GeSi7 (space group Pm, no. 6), neutral germanium vacancy, supercell size: 32 atoms by r²SCAN -> maximum spin magnetic moment on a single atom 0.222 μ_B
Ba2SbVO6 (space group Fm-3m) by r²SCAN -> maximum spin magnetic moment on a single atom 1.866 μ_B
Al4CdCuO8 (space group F-43m, no. 216) by GGA-PBEsol -> maximum spin magnetic moment on a single atom 0.602 μ_B, energy of mixing ΔE_mix (reference states: CuAl2O4 and CdAl2O4, both in space group Fd-3m) 15.11 meV per atom
Li3CrO4 (space group Pmn21) by r²SCAN -> maximum spin magnetic moment on a single atom 1.007 μ_B
CoMgO2 (space group Pmn21, no. 31) by GGA-PBE (remark: not the ground state) -> maximum spin magnetic moment on a single atom 2.358 μ_B
Mg3S5SeZn3 (space group P3m1, no. 156), antimony replacing zinc (site 1 of 3), substituted fraction x = 1/12 by r²SCAN+rVV10 -> maximum spin magnetic moment on a single atom 0.253 μ_B
S7SeSn4 (space group Pm, no. 6), nitrogen replacing sulfur (site 7 of 7), substituted fraction x = 1/14 by PBE+D3 -> maximum spin magnetic moment on a single atom 0.868 μ_B
HfLi2O6W (space group R3, no. 146), scandium replacing hafnium, substituted fraction x = 1/4 by PW91 -> maximum spin magnetic moment on a single atom 0.138 μ_B
τ-B6Ni23, platinum replacing nickel (next to 4 Ni), substituted fraction x = 1/23 by GGA-PBE -> maximum spin magnetic moment on a single atom 0.453 μ_B
matlockite-type BaClF, neutral interstitial hydrogen atom, supercell size: 24 atoms by GGA-PBE (remark: doubtful) -> maximum spin magnetic moment on a single atom 0.658 μ_B
S4Se2Ti2V (space group P3m1, no. 156) by HSE -> maximum spin magnetic moment on a single atom 1.114 μ_B
spinel cadmium thiochromite by LDA -> maximum spin magnetic moment on a single atom 2.725 μ_B; vs experiment: ordered moment 3 μB (normal cubic spinel, single crystal, for Cr, 2 K, SQUID magnetometry)
silicon dioxide (space group P6322, no. 182), silver replacing silicon, substituted fraction x = 1/12 by PBEsol+D3 (remark: doubtful: the cell's symmetry or starting geometry may have kept it from a lower structure) -> maximum spin magnetic moment on a single atom 0.807 μ_B
GeMgMn, (001)-oriented slab, ≈13 Å thick, Mg → Al substitution at the outermost Mg sites by GGA-PBEsol -> maximum spin magnetic moment on a single atom 2.109 μ_B
CGa2S (space group R3m, no. 160), neutral gallium vacancy (3-fold site), supercell size: 28 atoms by PBE+D3(BJ) -> maximum spin magnetic moment on a single atom 0.837 μ_B
alpha-titanium(III) chloride, 2D sheet, 1-layer by r²SCAN+rVV10 -> maximum spin magnetic moment on a single atom 0.894 μ_B